r2SCAN run on T2-V5B2Si, (100) in-plane biaxial strain of -0.8% finished: atomic volume = 11.0 Å3/atom; vs expt.: unstrained V5B2Si (I4/mcm): volume 11.38 Å³/atom (diffraction)
LDA run on trigonal NaTi2O3 in P-3m1, under uniaxial strain of -3.6% in the [11-20] direction finished: computed bandgap = 0.00 eV
PBE run on monoclinic NaSi in C2/c, (001) in-plane biaxial strain of +0.8% finished: CBM effective mass = 0.30 m0
HSEsol run on cubic TlPbI3 in Pm-3m finished: computed bandgap = 1.84 eV; vs expt.: TlPbI3 (Cmcm): band gap 2.25 eV (single crystal)
EAM (force field) run on tetragonal Ti2WAl9 in P4/mmm, under uniaxial strain of -1.6% in the [001] direction finished: atomic volume = 16.8 Å3/atom
SevenNet-0 (machine-learned potential) run on trigonal Sn2GeSi in P3m1 finished: elastic stiffness constant C44 = 13.54 GPa
PBE run on trigonal MnFe2Ni9 in P-3m1, (0001) in-plane biaxial strain of -1.5% finished: mean density of states in a window of roughly ±0.4 eV centred on E_F = 0.804 states/eV per atom, spin polarisation near the Fermi level = -33.03 %, largest on-site spin moment = 3.065 μ_B
SevenNet-l3i5 (machine-learned potential) run on PdNi in Pm-3m finished: atomic volume = 13.4 Å3/atom
MACE-MPA-0 (machine-learned potential) run on orthorhombic PdIn2Zn in Pmm2 (remark: without LO-TO splitting) finished: highest phonon wavenumber at q = 0 (without LO–TO splitting) = 159 cm^-1
PBE run on tetragonal Pb2TiSnO6 in P4/mmm finished: lowest optical phonon frequency at Γ (imaginary shown as negative) = -204.6 cm^-1
LDA run on Ba2ScTaO6 in P4/mmm finished: computed min. direct gap = 1.157 eV; vs expt.: Ba2ScTaO6 (Fm-3m): band gap 4.66 eV (powder, diffuse reflectance)
PBEsol run on orthorhombic HfTi3N2 in Amm2, (010) in-plane biaxial strain of -0.5% finished: lattice constant a = 3.050 Å, b lattice parameter = 6.968 Å, length of lattice vector c = 7.174 Å, density = 7.626 g cm⁻³, average nearest-neighbour interatomic distance = 2.081 Å, shortest N–neighbor distance in the first coordination shell = 2.058 Å
PET-OMAD-S (machine-learned potential) run on Al in Fm-3m, +2% uniaxial strain along [111] finished: atomic volume = 16.3 Å3/atom; vs expt.: unstrained Al (Fm-3m): volume 16.41 Å³/atom (diffraction)
PBE run on cubic perovskite BaZrO3, (111) in-plane biaxial strain of -1% finished: lattice constant a = 4.211 Å, density = 6.153 g cm⁻³, average nearest-neighbour interatomic distance = 2.276 Å, shortest O–neighbor distance in the first coordination shell = 2.105 Å, maximum first-shell O–neighbour separation r_max = 2.105 Å, ε_⊥ (normal to the (111) plane) = 0.743 %; vs expt.: unstrained BaZrO3 (cubic perovskite, Pm-3m): a = 4.2 Å; unstrained BaZrO3 (cubic, Pm-3m): density 6.26 g/cm³ (theoretical density)
r²SCAN+D3(BJ) run on Au2AgIn2 in P3m1, +4.5% biaxial strain in the (0001) plane finished: computed bandgap = 0.00 eV
r2SCAN run on cubic NaMgNdHg in F-43m, under uniaxial strain of +1% in the [001] direction (remark: not the ground state) finished: atomic volume = 27.7 Å3/atom